Computed values

At the DFT-PBE level, C14 Mn2Zr (space group P6_3/mmc, no. 194) (spins ferromagnetic) shows a density of states within about 0.4 eV of the Fermi level of 1.282 states/eV per atom, a spin polarisation near the Fermi level of 11.76 % and a largest spin moment on one atom of 0.846 μB.
At the DFT-PBE level, Ti2NbTa2C5 (space group R3m) shows a lattice constant a of 3.134 Å, a lattice constant c of 38.27 Å, a density of 9.347 g/cm³, a mean distance to the nearest neighbour of 2.207 Å, a shortest distance from Ti to its first shell of neighbours of 2.182 Å and a longest distance from Ti to its first shell of neighbours of 2.210 Å.
According to rev-vdW-DF2, ScBN2 (space group Amm2, no. 38) (on the lattice of AlBN2) has a density of states within about 0.2 eV of the Fermi level of 0.099 states/eV per atom.
At the DFT-PBEsol level, GeSnO4 (space group P312) shows a hole mass (harmonic mean over directions) of 3.251 m_e.
At the SevenNet-l3i5 (machine-learned potential) level, Ni3PtSi4 (space group Pmc2_1, no. 26) (-1% uniaxial strain along [100]) shows an energy relative to the unstrained cell of 0.315 meV/atom and a uniaxial stress, positive in tension of -0.773 GPa.
At the DFT-PBE level, Sn4S3SeTe4 (space group P3m1, no. 156) (remark: doubtful: the average over energy may be far from the value at the Fermi level itself, and can even change the other way) shows a density of states within about 0.4 eV of the Fermi level of 0.385 states/eV per atom.
According to PET-OMAD-S (machine-learned potential), zinc-blende aluminum antimonide (+2.4% biaxial strain in the (111) plane) has a volume of 30.2 Å³ per atom. In experiments on unstrained AlSb (F-43m), the volume is 28.86 Å³/atom (diffraction).
According to rSCAN, MnMgTe2 (space group P3m1, no. 156) (on the lattice of MgZnTe2) has a magnetic moment of 1.25 μB per atom.